Q: What does PET-OMat-S (machine-learned potential) give for monoclinic SnCu2S3 (No. 9)?
A: The average volume per atom is 20.4 Å3/atom.
Measurements on it find a volume of 20.06 Å³/atom (293 K, diffraction).